First-principles data

At the PET-MAD-S 1.6 (machine-learned potential) level, AlN<sub>3</sub>Ti<sub>4</sub> MAX phase (remark: without LO-TO splitting) shows a highest zone-center phonon of 594 cm⁻¹. When it is measured, the highest zone-centre phonon is 592 cm⁻¹ (300 K, Raman scattering).
At the DFT-PBE level, PbSnF<sub>4</sub> (lead tin tetrafluoride) (P2<sub>1</sub>, #4) shows a lattice constant a of 5.293 Å, a lattice constant b of 5.306 Å, a lattice constant c of 8.252 Å, a density of 5.760 g/cm³ and a β of the conventional cell of 90.95 °. Experiment gives PbSnF4 (tetragonal, P4/nmm) a density of 6.57 g/cm³ (X-ray density).
According to PBE+rVV10L, tetragonal NbRu (remark: doubtful: it includes the strain energy of another functional's geometry) has a formation energy of -0.14 eV per atom.
At the SevenNet-l3i5 (machine-learned potential) level, Br<sub>4</sub>CCd<sub>4</sub> (I4/mmm, #139) shows an elastic constant C11 of 49.02 GPa, an elastic constant C12 of 71.34 GPa, an elastic constant C13 of 37.98 GPa, an elastic constant C33 of 81.45 GPa and an elastic constant C44 of -3.27 GPa.
At the DFT (LDA) level, Mg (elemental magnesium) (C2/m, #12) (remark: doubtful: it includes the strain energy of another functional's geometry) shows an energy relative to the P63/mmc structure of -6.87 meV/atom.
At the PBE+D4 level, Al2O3 (R3m) (+2.4% uniaxial strain along [0001], other dimensions held) shows an electron effective mass of 0.36 electron masses.
According to revPBE, BiK<sub>2</sub>Pb<sub>3</sub> (R-3m, #166) (remark: doubtful) has a density of states within about 0.2 eV of the Fermi level of 0.496 states/eV per atom.
At the DFT-PBEsol level, AlBGaN<sub>3</sub> (P3m1, #156) shows a lowest optical phonon at the zone centre (negative if imaginary) of 138.6 cm⁻¹.
According to DFT-PBE, CsH2AsO4 (P21/m) (+0.5% uniaxial strain along [100]) has an energy relative to the unstrained cell of 0.025 meV/atom and a uniaxial stress, positive in tension of 0.297 GPa.
At the DFT-PBEsol level, HfMoO<sub>5</sub> (Pmn2<sub>1</sub>, #31) (at 4 gigapascals) shows an electron effective mass of 0.99 electron masses.
At the r2SCAN+D3(BJ) level, a free-standing 2D crystal of I<sub>2</sub>SSb<sub>2</sub>Se (+1.5% in-plane biaxial strain) (remark: doubtful) shows a hole mass (harmonic mean over directions) of 2.968 m_e.
According to Tersoff (force field), ordered Ge<sub>0.75</sub>Si<sub>0.25</sub> (P3m1, #156) (uniaxially strained by +2.4% along [1-100]) has a volume of 22.3 Å³ per atom.
At the rSCAN level, Ba<sub>3</sub>HfO<sub>9</sub>Sn<sub>2</sub> (P4/mmm, #123) shows a hole mass (harmonic mean over directions) of 1.805 m_e.
According to PBE+D3, β-gallium monosulfide (P6<sub>3</sub>/mmc, #194) (biaxially strained by +1.5% in the (0001) plane) (remark: without LO-TO splitting) has a highest zone-center phonon of 354 cm⁻¹. When unstrained GaS (layered hexagonal, P63/mmc) is measured, the highest zone-centre phonon is 359 cm⁻¹ (Raman spectroscopy).
According to GFN1-xTB (tight binding), Mo<sub>3</sub>S<sub>8</sub>Sn (P-6m2, #187) (remark: doubtful: it relaxed to a cell whose proportions differ from the given one's by over 8%) has a shear modulus (Hill average) of 20.06 GPa, a Young's modulus (Hill average) of 54.39 GPa, an elastic constant C11 of 163.4 GPa, an elastic constant C12 of 46.91 GPa and an elastic constant C13 of 17.97 GPa.
At the DFT-PBEsol level, CsCuBr<sub>3</sub> (cesium tribromocuprate(II)) (P6<sub>3</sub>/mmc, #194) (remark: doubtful) shows a magnetic moment of 0.12 μB per atom.
At the DFT-PBE level, Co3Ag3Sn2 (Pmm2) (+1% biaxial strain in the (100) plane) shows a volume of 16.6 Å³ per atom.
At the DFT-PBE level, InN<sub>3</sub>ScY (P3m1, #156) shows a volume of 13.1 Å³ per atom.
According to HSE06@PBE, Si2GeO6 (C2) (+1.6% biaxial strain in the (010) plane) has a theoretical smallest direct gap of 6.568 eV.
At the hybrid DFT (HSE06) level, TlBiSe<sub>2</sub> (thallium bismuth diselenide) (R-3m, #166) (at 3 gigapascals) shows a theoretical smallest direct gap of 0.319 eV.
At the DFT-PBEsol level, ordered W<sub>0.4</sub>Mo<sub>0.6</sub>N (P-6m2, #187) (biaxially strained by -0.8% in the (0001) plane) (remark: doubtful) shows a density of states within about 0.2 eV of the Fermi level of 0.555 states/eV per atom and an energy relative to the unstrained cell of 2.518 meV/atom.
At the PET-MAD-S 1.6 (machine-learned potential) level, ordered RuGe<sub>0.25</sub>Sn<sub>0.75</sub> (R3, #146) shows an elastic constant C44 of 55.30 GPa, a Poisson's ratio (Hill average) of 0.306, a longitudinal speed of sound in a polycrystal of 4.625 km/s, a transverse speed of sound in a polycrystal of 2.446 km/s and an elastic Debye temperature of 319.2 K.
At the DFT-PBEsol level, Ge<sub>4</sub>Pb<sub>3</sub>Si (P3m1, #156) (uniaxially strained by +0.75% along [1-100]) shows a theoretical band gap of 0.00 eV.
According to rev-vdW-DF2, a sheet of GeSb2SeTe3 (remark: doubtful) has an ionization energy of 4.79 eV.